DFT results

When VCa4O5 (I4/m, #87) (temperature: 300, mass of: V, mass: 184.0) is calculated with Boltzmann equation in r2SCAN+U, with V's mass set to 184, the mean width of the phonons, as a share of their frequency, at 300 K by the Boltzmann equation in r2SCAN+U, with one element's mass changed is 1.64 %, the share of the lattice thermal conductivity that is tunnelling between modes at 300 K by the Boltzmann equation in r2SCAN+U, with one element's mass changed is 3.59 %, the share of the heat-carrying phonons' scattering that is by four-phonon collisions at 300 K by the Boltzmann equation in r2SCAN+U, with one element's mass changed is 13.2 % and the free path beyond which half of the heat is carried at 300 K by the Boltzmann equation in r2SCAN+U, with one element's mass changed is 144.1 nm.

We ran GGA-PBEsol on AuCuMgSc (F-43m, #216) and found that its shear modulus is 38 GPa and its Young's modulus is 102 GPa.

We ran r²SCAN on vanadium(III) fluoride (Cmcm, #63) and found that its volume is 15 Å³ per atom. When VF3 (R-3c) is measured, the volume is 12.95 Å³/atom (diffraction).

When Li5Cu2Al2 (P-3m1) (spin-orbit: if heavy) is calculated with r²SCAN, the resistivity at 300 K of a square wire 8 nm wide in r2SCAN, with any correction for spin-orbit coupling is 16.8 μΩ cm.

When Sn4CuNi4Ti3Sc2Sb (Imm2, #44) is calculated with r²SCAN, the bulk modulus is 120 GPa.

When ordered Mg0.5Cd0.5As2 (F222, #22) is calculated with r2SCAN+rVV10, the shear modulus is 20 GPa and the Young's modulus is 53 GPa.

We ran r²SCAN on V3Bi2Cs3O12 (R-3c, #167) and found that its formation energy is -2.2 eV per atom.

When cinnabar (mercury sulfide) is calculated with HSE, the calculated band gap is 2.2 eV. As measured, it has a band gap of 2.0 eV (α (cinnabar, hexagonal)).

We ran Boltzmann equation in the hybrid HSE06 on Mn2CoKO6 (P-31m, #162) (temperature: 300) and found that its mean width of the phonons, as a share of their frequency, at 300 K by the Boltzmann equation in HSE06 is 0.74 % and its share of the lattice thermal conductivity that is tunnelling between modes at 300 K by the Boltzmann equation in HSE06 is 0.92 %.

We ran r²SCAN on BeGeN2 (Pmc21, #26) (temperature: 300) and found that its lattice thermal conductivity in its best direction at 300 K by the Boltzmann equation in r2SCAN is 127.69 W/(m K), its mean lattice thermal conductivity with one isotope of each element at 300 K by the Boltzmann equation in r2SCAN is 109.07 W/(m K), its share of the heat-carrying phonons' scattering that is by four-phonon collisions at 300 K by the Boltzmann equation in r2SCAN is 1.5 %, its free path beyond which half of the heat is carried at 300 K by the Boltzmann equation in r2SCAN is 196.1 nm, its lattice thermal conductivity along a at 300 K by the Boltzmann equation in r2SCAN is 127.69 W/(m K) and its lattice thermal conductivity along b at 300 K by the Boltzmann equation in r2SCAN is 65.21 W/(m K).

We ran r²SCAN on ZrSc7O4 (P1, #1) and found that its resistivity at 300 K of a square wire 8 nm wide in r2SCAN is 73.8 μΩ cm.

When Li2GeSiO2N2 (Pmn21) is calculated with HSE, the calculated least direct gap is 2.93 eV, the density is 3.57 g/cm³ and the energy above competing phases is 203 meV/atom.

When V3InO8 (P1, #1) is calculated with Boltzmann equation in the hybrid HSE06 (remark: without scattering by spins), the ratio of the best direction's lattice thermal conductivity to the worst's at 300 K by the Boltzmann equation in HSE06 is 1.58, the lattice thermal conductivity in its worst direction at 300 K by the Boltzmann equation in HSE06 is 2.72 W/(m K) and the mean lattice thermal conductivity in HSE06 at 300 K is 3.6 W/(m K).

We ran HSE on CrSiS3 (P-31m, #162) and found that its calculated least direct gap is 2.36 eV.

We ran r2SCAN+rVV10 on ordered In0.875Al0.125As (F-43m, #216) and found that its formation energy is -0.4 eV per atom.

When WTaB2 (I-4m2, #119) is calculated with r²SCAN, the volume is 11 Å³ per atom.

We ran G0W0 from r2SCAN on SiC (Pnnm) (start: r²SCAN, carriers: holes) and found that its hole mass by G0W0, in the lightest direction is 0.81 mₑ, its hole mass by G0W0, in the heaviest direction is 1.80 mₑ, its assured density-of-states mass of the holes by G0W0 is 1.80 mₑ, its complexity factor of the holes by G0W0 is 1.9 and its assured complexity factor of the holes by G0W0 is 1.9.

We ran r²SCAN on a (110)-oriented GaNi2O4 surface (Imma, #74) and found that its surface energy is 1.5 J/m².

We ran r2SCAN+rVV10 on a (341)-oriented GeB4Se4 surface (I-4, #82) (remark: may be polar) and found that its surface energy is 1.0 J/m².

We ran Boltzmann transport with scattering in proportion to the density of states (r2SCAN's bands fitted to HSE06's, with spin-orbit coupling) on PbSn2GeTe4 (Cm) (temperature: 600, bands: hse06, doping: 19) and found that its Seebeck coefficient with 10¹⁹ electrons per cm³ at 600 K, with scattering in proportion to the density of states is -216 μV/K and its Seebeck coefficient with 10¹⁹ holes per cm³ at 600 K, with scattering in proportion to the density of states is 255 μV/K.

We ran HSE on CrAcS3 (Pnma, #62) and found that its calculated band gap is 2.0 eV.

When V2CdMg2O8 (P21/c, #14) is calculated with r2SCANh, the magnetic moment is 0.0 μB per atom.

When UKS3 (Cmcm, #63) is calculated with r2SCAN with independent particles and HSE06's gap, at long wavelengths, the long-wave birefringence by independent particles is 0.371 and the long-wave refractive index by independent particles is 2.47.

When lithium niobite (LiNbO2) is calculated with DD-RSH-CAM with spin-orbit coupling, the calculated excess of the least direct gap over the band gap by DD-RSH-CAM is 0.00 eV.